DFT results

Q: What does LDA give for SnSi2C3 (I-4m2)?
A: The C13 is 126.2 GPa, the C33 is 332.1 GPa and the C44 is 195.6 GPa.

Task: estimate the PBE result for MoWCO (P3m1).
Answer: C13 169.4 GPa, C33 579.8 GPa, C44 38.75 GPa, Poisson's ratio (Voigt–Reuss–Hill average) 0.360, speed of sound (longitudinal, polycrystalline) 5.779 km/s and transverse wave speed cT in a polycrystalline solid 2.705 km/s

Q: What does PBE give for Al2AsSb (R3m)?
A: The C13 is 28.67 GPa, the C33 is 114.9 GPa and the C44 is 29.34 GPa.

Task: estimate the PBE result for Ga2AlP2As (P3m1).
Answer: C13 33.72 GPa, C33 152.3 GPa, C44 40.87 GPa, Poisson's ratio (Voigt–Reuss–Hill average) 0.238, HV (empirical estimate) 7.012 GPa and speed of sound (longitudinal, polycrystalline) 5.915 km/s

Task: estimate the LDA result for ordered ZnSe0.5Te0.5 (P3m1).
Answer: C13 35.05 GPa, C33 121.0 GPa and C44 22.58 GPa

Task: estimate the PBEsol result for ordered Sn0.5Ge0.5C3 (P-42m).
Answer: C13 123.2 GPa, C33 526.4 GPa, C44 194.3 GPa, Poisson's ratio (Voigt–Reuss–Hill average) 0.192, HV (empirical estimate) 26.61 GPa and speed of sound (longitudinal, polycrystalline) 8.975 km/s

Q: What does PBE give for InBPSb (R3m)?
A: The C13 is 30.58 GPa, the C33 is 169.3 GPa, the C44 is 35.88 GPa, the Poisson's ratio (Voigt–Reuss–Hill average) is 0.235, the HV (empirical estimate) is 6.699 GPa and the speed of sound (longitudinal, polycrystalline) is 4.978 km/s.

Task: estimate the revPBE+D3(BJ) result for Al2PAs (R3m).
Answer: C13 43.51 GPa, C33 166.5 GPa, C44 40.50 GPa, Poisson's ratio (Voigt–Reuss–Hill average) 0.269, HV (empirical estimate) 6.975 GPa and speed of sound (longitudinal, polycrystalline) 6.780 km/s

Task: estimate the rVV10 result for InSbSe3 (R3m).
Answer: C13 23.53 GPa, C33 42.10 GPa, C44 8.82 GPa and Poisson's ratio (Voigt–Reuss–Hill average) 0.350

Task: estimate the PBEsol result for SnZnO3 (R32).
Answer: C13 111.1 GPa, C33 246.6 GPa, C44 52.95 GPa, Poisson's ratio (Voigt–Reuss–Hill average) 0.351, speed of sound (longitudinal, polycrystalline) 6.040 km/s and transverse wave speed cT in a polycrystalline solid 2.894 km/s

When HfTiCN (alloy, Fm-3m) is measured, the Poisson's ratio is 0.21 (sound velocity).
Task: estimate the PBE result for HfTiCN (P4/mmm).
Answer: C13 113.0 GPa, C33 617.1 GPa, C44 191.3 GPa, Poisson's ratio (Voigt–Reuss–Hill average) 0.194, speed of sound (longitudinal, polycrystalline) 7.414 km/s and transverse wave speed cT in a polycrystalline solid 4.568 km/s

Task: estimate the r2SCAN result for HfGeO4 (P-421m).
Answer: C13 158.8 GPa, C33 503.9 GPa, C44 123.3 GPa, Poisson's ratio (Voigt–Reuss–Hill average) 0.274, speed of sound (longitudinal, polycrystalline) 7.027 km/s and transverse wave speed cT in a polycrystalline solid 3.920 km/s

Task: estimate the LDA result for NbRu2Al (P4/mmm).
Answer: C13 166.0 GPa, C33 444.5 GPa, C44 108.8 GPa, Poisson's ratio (Voigt–Reuss–Hill average) 0.295, speed of sound (longitudinal, polycrystalline) 6.596 km/s and transverse wave speed cT in a polycrystalline solid 3.559 km/s

Task: estimate the r2SCAN result for Ca4SbBiO (I4mm).
Answer: C13 26.25 GPa, C33 65.15 GPa and C44 30.26 GPa

Task: estimate the r2SCAN result for ordered Na0.8Li0.2Br (I4/mmm).
Answer: C13 11.02 GPa, C33 48.12 GPa and C44 11.96 GPa

Experimentally, SiC (phase not stated) has a Poisson's ratio of 0.19 (298 K) and a Knoop hardness of 2480 kgf/mm² (100 g load). Experimentally, SiC (α, P63mc) has a longitudinal speed of sound of 12200 m/s (ceramic).
Q: What does PBEsol give for 2H-SiC?
A: The C13 is 56.38 GPa, the C33 is 545.2 GPa, the C44 is 150.0 GPa, the Poisson's ratio (Voigt–Reuss–Hill average) is 0.174, the HV (empirical estimate) is 27.89 GPa and the speed of sound (longitudinal, polycrystalline) is 12.07 km/s.

Task: estimate the rev-vdW-DF2 result for ordered Hf0.5Zr0.5S2 (P3m1).
Answer: C13 9.63 GPa, C33 36.93 GPa, C44 6.95 GPa and Poisson's ratio (Voigt–Reuss–Hill average) 0.249

Q: What does GFN1-xTB (tight binding) give for SnSi7C8 (P3m1)?
A: The C13 is 81.83 GPa, the C33 is 437.5 GPa, the C44 is 98.37 GPa, the Poisson's ratio (Voigt–Reuss–Hill average) is 0.241, the HV (empirical estimate) is 19.01 GPa and the speed of sound (longitudinal, polycrystalline) is 9.983 km/s.

Experiment gives Os (P63/mmc) a C13 of 217.8 GPa (single crystal, 300 K), a C33 of 819.9 GPa (single crystal, 300 K), a C44 of 259.2 GPa (single crystal, 300 K), a Poisson's ratio of 0.25 (hexagonal, 293 K), a longitudinal speed of sound of 5750 m/s (polycrystal, 293 K) and a transverse speed of sound of 3340 m/s (hcp).
Q: What does optB86b-vdW give for Os (P63/mmc)?
A: The C13 is 234.9 GPa, the C33 is 848.9 GPa, the C44 is 258.2 GPa, the Poisson's ratio (Voigt–Reuss–Hill average) is 0.239, the speed of sound (longitudinal, polycrystalline) is 5.894 km/s and the transverse wave speed cT in a polycrystalline solid is 3.451 km/s.

Q: What does PBE give for ordered Mg0.8Zn0.2O (R-3m)?
A: The C13 is 67.93 GPa, the C33 is 321.6 GPa, the C44 is 81.04 GPa, the Poisson's ratio (Voigt–Reuss–Hill average) is 0.237, the speed of sound (longitudinal, polycrystalline) is 8.247 km/s and the transverse wave speed cT in a polycrystalline solid is 4.843 km/s.

Task: estimate the PBE result for ordered Sc0.25Ga0.5Al0.25N (P-42m).
Answer: C13 133.0 GPa, C33 219.8 GPa, C44 104.3 GPa, Poisson's ratio (Voigt–Reuss–Hill average) 0.303, speed of sound (longitudinal, polycrystalline) 7.607 km/s and transverse wave speed cT in a polycrystalline solid 4.047 km/s

Q: What does PBE give for Al3P2As (P3m1)?
A: The C13 is 38.83 GPa, the C33 is 154.2 GPa, the C44 is 39.34 GPa, the Poisson's ratio (Voigt–Reuss–Hill average) is 0.258, the HV (empirical estimate) is 6.731 GPa and the speed of sound (longitudinal, polycrystalline) is 7.017 km/s.

Q: What does PBEsol give for ordered Nb0.5Ta0.5Si (P4/mmm) (on the lattice of HfTaSi2)?
A: The C13 is 38.65 GPa, the C33 is 329.1 GPa, the C44 is 30.03 GPa, the Poisson's ratio (Voigt–Reuss–Hill average) is 0.306, the speed of sound (longitudinal, polycrystalline) is 5.214 km/s and the transverse wave speed cT in a polycrystalline solid is 2.756 km/s.

Task: estimate the r2SCAN result for HgCdBeSe3 (P3m1).
Answer: C13 41.58 GPa, C33 121.4 GPa, C44 15.14 GPa, Poisson's ratio (Voigt–Reuss–Hill average) 0.358, speed of sound (longitudinal, polycrystalline) 3.543 km/s and transverse wave speed cT in a polycrystalline solid 1.666 km/s

Task: estimate the optB88-vdW result for AlYScN3 (P3m1).
Answer: C13 87.67 GPa, C33 414.7 GPa and C44 120.5 GPa

Q: What does r2SCAN+rVV10 give for InGa3Se3S (P3m1)?
A: The C13 is 11.02 GPa, the C33 is 33.34 GPa and the C44 is 9.32 GPa.

Task: estimate the PBE+D3(BJ) result for NbS2 (P-3m1).
Answer: C13 12.29 GPa, C33 66.15 GPa, C44 24.12 GPa and Poisson's ratio (Voigt–Reuss–Hill average) 0.189

Task: estimate the LDA result for tetragonal TcTlO4.
Answer: C13 31.13 GPa, C33 47.98 GPa, C44 15.45 GPa, Poisson's ratio (Voigt–Reuss–Hill average) 0.364, speed of sound (longitudinal, polycrystalline) 2.938 km/s and transverse wave speed cT in a polycrystalline solid 1.358 km/s

Q: What does PBEsol give for tetragonal RuTa?
A: The C13 is 217.6 GPa, the C33 is 367.5 GPa, the C44 is 69.16 GPa, the Poisson's ratio (Voigt–Reuss–Hill average) is 0.369, the speed of sound (longitudinal, polycrystalline) is 4.994 km/s and the transverse wave speed cT in a polycrystalline solid is 2.272 km/s.

Task: estimate the PBEsol result for LiSbSe2 (R-3m).
Answer: C13 25.18 GPa, C33 61.55 GPa, C44 24.59 GPa, Poisson's ratio (Voigt–Reuss–Hill average) 0.246, speed of sound (longitudinal, polycrystalline) 3.848 km/s and transverse wave speed cT in a polycrystalline solid 2.234 km/s

Q: What does PBE+D3(BJ) give for ordered GaTe0.25Se0.5S0.25 (P3m1)?
A: The C13 is 10.63 GPa, the C33 is 36.98 GPa, the C44 is 9.96 GPa and the Poisson's ratio (Voigt–Reuss–Hill average) is 0.242.

Task: estimate the PBE result for ZnHgCdS3 (P3m1).
Answer: C13 38.33 GPa, C33 102.4 GPa, C44 17.40 GPa, Poisson's ratio (Voigt–Reuss–Hill average) 0.344, speed of sound (longitudinal, polycrystalline) 3.902 km/s and transverse wave speed cT in a polycrystalline solid 1.903 km/s